With EAM (force field), we obtain for Au (Fm-3m) (+1.5% uniaxial strain along [111]) a cell volume per atom of 17.0 Å³ per atom. In experiments on unstrained Au (Fm-3m), the volume is 16.88 Å³/atom (293 K, diffraction).
With PBE0, we obtain for cubic LiScC (F4̄3m) (-1% [111] uniaxial strain) a calculated minimum direct energy gap of 2.344 eV.
With r²SCAN, we obtain for MgZn2O3 (P3m1) (+2% biaxial strain in the (0001) plane) an average lattice thermal conductivity at 300 K of 32.50 W/m-K, a κ_lat ⊥ c at 300 K of 35.81 W/m-K, a c-axis component of the lattice thermal conductivity tensor at 300 K of 25.88 W/m-K and a mean phonon thermal conductivity κph at 300 K, excluding phonon-isotope scattering of 34.71 W/m-K.
With HSE, we obtain for beta-Sn (+2.4% biaxial strain parallel to (100), zero out-of-plane strain) a calculated band gap of 0.00 eV. Measurements on unstrained Sn (I41/amd) find a band gap of 0 eV (a metal, no gap).
With GGA-PBEsol, we obtain for hexagonal TaRh₅ (P6̄2m) (remark: without LO-TO splitting) an ω_max(Γ) of 240 cm-1.
Calculations on tetragonal Cd₂PtAg (P4/mmm) with SevenNet-l3i5 (machine-learned potential) yield a cell volume per atom of 18.5 Å³ per atom.
With r2SCAN-L, we obtain for WAl (P4/nmm) (on the lattice of WSi) an electronic DOS in a window of about ±0.2 eV centered on the Fermi energy of 0.468 states/eV per atom and a mean Fermi speed of 4.345 10⁵ m/s.
With MACE-MPA-0 (machine-learned potential), we obtain for tetragonal BaNiGe (P4/nmm) an E_form of -0.44 eV per atom.
Calculations on Cu2AgAu (P2/m) with r²SCAN yield a cell volume per atom of 14.7 Å³ per atom.
With GGA-PBEsol, we obtain for CaMgPH (R-3m) (+1% biaxial strain in the (11-20) plane) a total energy per atom referenced to zero strain of 1.160 meV per atom and a direction-averaged in-plane stress σip (positive for tension) of 1.012 GPa.
Calculations on monoclinic InSnI₂Br (Cm) with PET-MAD-S 1.6 (machine-learned potential) yield a bulk modulus of 9 GPa.
Calculations on Cd4ZnTe5 (R3m) with r2SCANh+SOC yield a calculated band gap of 1.39 eV. In experiments on Cd0.8Zn0.2Te (alloy, F-43m), the optical gap is 1.57 eV (300 K, transmission cut-on energy, optical transmission).
With r²SCAN, we obtain for rhombohedral Pb₂Zn₅S₅Te₂ (R3m) (keeping the Cd₂Zn₅S₅Te₂ lattice) a calculated minimum direct energy gap of 0.908 eV.
With PET-OMat-S (machine-learned potential), we obtain for Sc3GaN4 (Pmmm) (+2.4% biaxial strain in the (010) plane, other dimensions held) a total energy per atom referenced to zero strain of 17.41 meV per atom and a direction-averaged in-plane stress σip (positive for tension) of 9.766 GPa.
With PET-MAD-S 1.6 (machine-learned potential), we obtain for TiMo2 (P4/nmm) a Voigt–Reuss–Hill shear modulus of 71.44 GPa, a VRH Young's modulus of 184.9 GPa, a single-crystal elastic constant C11 of 280.9 GPa, a single-crystal elastic constant C12 of 89.92 GPa, a single-crystal elastic constant C13 of 101.3 GPa and a single-crystal elastic constant C33 of 211.7 GPa.
With OFR2, we obtain for tetragonal ScIr₃Al₂ (P4/mmm) an electronic DOS in a window of about ±0.2 eV centered on the Fermi energy of 0.294 states/eV per atom.
With r²SCAN, we obtain for tetragonal Ti₃Pd₅ (P4/mmm) a lattice constant a of 3.276 Å, a c lattice constant of 11.45 Å, a density of 9.135 g cm⁻³, a ⟨dNN⟩ of 2.661 Å, a minimum first-shell coordination distance d_min of Pd of 2.611 Å and a largest Pd–ligand distance in the first coordination shell of 3.276 Å. In the lab, Ti3Pd5 (P4/mmm) shows a = 3.263, c = 11.436 Å (tetragonal tP8).
With optB88-vdW, we obtain for zircon-type LuPO4 (I41/amd) (+3% uniaxial strain along [001]) a calculated band gap of 5.96 eV. Experiment gives unstrained LuPO4 (I41/amd) a band gap of 8.27 eV (approximate value).
Calculations on tetragonal FeIr₄Ge₃ (P4/mmm) with DFT-LDA (remark: doubtful: it includes the strain energy of another functional's geometry) yield an E_form of 0.03 eV per atom.
Calculations on TaW2CN2 (Amm2) with PET-OMAD-S (machine-learned potential) (remark: without LO-TO splitting) yield an ω_max(Γ) of 651 cm-1.
Calculations on tetragonal WAgPtNi (I4̄m2) with PET-OMat-S (machine-learned potential) (remark: without LO-TO splitting) yield an ω_max(Γ) of 210 cm-1.
Calculations on monoclinic CrGaNbVO₈ (Cm) with HSE yield a highest zone-center phonon frequency of the computed cell of 967.4 cm-1, a maximum local spin moment of 2.550 μB and a mixing energy relative to CrGaV₂O₈ and CrGaNb₂O₈ in the C2/m structure of 10.12 meV per atom.
With SevenNet-l3i5 (machine-learned potential), we obtain for trigonal In₂GaAl₃N₆ (P31m) an E_form of -0.71 eV per atom.
With PET-OMAD-S (machine-learned potential), we obtain for monoclinic CuGaS₂ (Cc) (remark: without LO-TO splitting) an ω_max(Γ) of 351 cm-1. When CuGaS2 (chalcopyrite, I-42d) is measured, the highest zone-centre phonon is 372 cm⁻¹ (Raman spectroscopy).